formula; symmetry; system; experiment; theory; remark; result
Bi2Te2O7; C2/m, monoclinic; -; -; HSE; -; "lattice parameter along the a axis 8.078 Å; unit-cell parameter b 8.014 Å; unit-cell parameter c 5.992 Å; density 6.800 g cm⁻³; mean nearest-neighbour distance 2.001 Å; interaxial angle β in the conventional cell 98.66 degrees"
AlTi8C4; I4/m, tetragonal; neutral point defect V_C, simulation box of 26 atoms; -; r²SCAN; -; "mean outward relaxation of the nearest neighbours around the defect 0.028 Å; maximum host-atom displacement Δr_max 0.163 Å"
Li2Ba2PSb; P-6m2; (11-20) surface, 9.4 Å film; -; HSE; -; computed E_gap 1.26 eV
Ag4Al5; P-1; (100) surface, 12.1 Å film; -; EAM (force field); -; surface formation energy 1.15 J/m^2
CaCoTeO5; C2/c; (010) surface, 9.2 Å film; -; GGA-PBEsol; -; WF 4.91 eV
ZrHfSr2O6; P4/m, tetragonal; -; -; LDA; -; V/N 13.3 Å3/atom
KMnO4; -; (001) film, about 11 Å thick, with S for the outermost O; -; HISS; -; computed minimum vertical band gap 1.729 eV
AlGa5N4P2; P3, trigonal; neutral point defect V_P (next to 1 Al and 3 Ga), simulation box of 36 atoms; -; rMS-RPBEl; -; "computed widest DOS gap near the Fermi level EF 0.920 eV; computed HOMO-LUMO energy gap ΔEHL 0.000 eV"
Au8Ni; I4/mmm, tetragonal; -; -; r²SCAN; -; density of states N(E) averaged over approximately EF ± 0.2 eV 0.351 states/eV per atom
Ti2HfMgC; P4/mmm, tetragonal; neutral point defect V_Ti, 30 atoms per supercell, pure elements as reference; -; GGA-PBEsol; -; defect formation energy 3.70 eV
Al2GaAs2Sb; Imm2, orthorhombic; -; -; GGA-PBEsol; doubtful; ε(0) 13.8
SeO2; Pmc21, orthorhombic; point defect Sb_Se (site 2 of 2), 1 out of 8; -; rVV10; -; "lattice parameter along the a axis 5.269 Å; unit-cell parameter b 4.168 Å; unit-cell parameter c 8.275 Å; average of the 3 shortest interatomic distances from the doping site 2.021 Å; relative change in volume per atom 3.158 %"
TiZrO4(110) surface; I41md, tetragonal; slab thickness = 4.7 Å; -; LDA; -; valence band maximum below the vacuum level 8.02 eV
Al2Rb2Se3S; P1, triclinic; -; -; HSE; -; "median optical transition energy 7.726 eV; excess enthalpy over a mechanical mixture of C2/c RbAlS2 and C2/c RbAlSe2 1.518 meV/atom"
Zn3CoTi4; P4/mmm, tetragonal; -; -; PBEsol+SOC; -; density of states N(E) averaged over approximately EF ± 0.2 eV 0.749 states/eV per atom
Tl2SeI4; I4/mmm, tetragonal; neutral point defect V_I, 28 atoms per supercell, pure elements as reference; -; GGA-PBEsol; -; defect formation energy 1.59 eV
PtBa4O6; R-3c, rhombohedral; point defect Fe_Pt, 1 out of 4; -; GGA-PBEsol; -; ΔE_sub -0.73 eV
Mg3GeSi4N8; C2; neutral N vacancy (site 3 of 4), 32-atom cell, from the pure elements; -; WC; doubtful: it includes the strain energy of another functional's geometry; defect formation energy 4.30 eV
Ir3ZrGe4; Pm, monoclinic; -; -; r²SCAN; -; computed E_gap 0.00 eV
Hf2MgC(11-20) surface; R-3m, rhombohedral; slab thickness = 6.5 Å; -; r2SCAN+SOC; -; density of states N(E) averaged over approximately EF ± 0.2 eV 0.813 states/eV per atom
Ag8Pt; I4/mmm, tetragonal; point defect Li_Ag (next to 10 Ag and 2 Pt), 1 out of 24; -; r²SCAN; -; ΔE_sub -0.64 eV
CuPt7; Fm-3m, cubic; point defect Fe_Cu, 1 out of 4; -; PBEsol+DMFT; -; "largest paramagnetic-state d-shell local moment at long times 3.043 Bohr magnetons; maximum instantaneous local moment of a d shell 3.149 Bohr magnetons"
Mo3Zr2Si4; P21/c, monoclinic; neutral point defect V_Zr, simulation box of 36 atoms; -; HSE03; -; density of states N(E) averaged over approximately EF ± 0.4 eV 0.447 states/eV per atom
TiHfO4; P2/c, monoclinic; -; TiHfO4 (orthorhombic alpha-PbO2 type, disordered, Pbcn): formation enthalpy -3.513 eV/atom (powder, 298 K, oxide-melt solution calorimetry with tabulated oxide enthalpies); r²SCAN; doubtful: the cells may differ in a second way, such as a distortion that only some of them made, so their differences needn't come from the stated change; formation energy -3.63 eV per atom
CsRb2Cr3Se6; Cm; -; -; LDA; -; "mh* (harmonic average over directions) 1.634 m_e; largest local spin magnetic moment μ_spin 3.338 Bohr magnetons"
SnGe12Si3; P3m1, trigonal; -; -; HSE; -; computed HOMO-LUMO energy gap ΔEHL 0.125 eV
Co4LaB4; P42/n, tetragonal; -; -; r²SCAN; -; density of states N(E) averaged over approximately EF ± 0.4 eV 0.508 states/eV per atom
WNb; Fd-3m, cubic; -; -; PBEsol+DMFT; -; computed E_gap 0.00 eV
BiIn5; R32, rhombohedral; neutral point defect O_i, In-rich limit, 24-atom supercell; -; mBEEF; doubtful: it includes the strain energy of another functional's geometry; defect formation energy -2.00 eV
AuNi4Ti; F-43m, cubic; -; -; GGA-PBEsol; -; density of states N(E) averaged over approximately EF ± 0.4 eV 0.777 states/eV per atom
Al3Sc5N8; P4mm, tetragonal; neutral point defect V_N (site 5 of 6), simulation box of 32 atoms; -; r²SCAN; doubtful: the moment doesn't fit the electron count, so bands are partly filled on this k-mesh; "cell spin magnetic moment 0.515 Bohr magnetons; largest local spin magnetic moment μ_spin 0.053 Bohr magnetons"
CrMo2VN4; P3m1, trigonal; -; -; LDA; -; density of states N(E) averaged over approximately EF ± 0.2 eV 0.426 states/eV per atom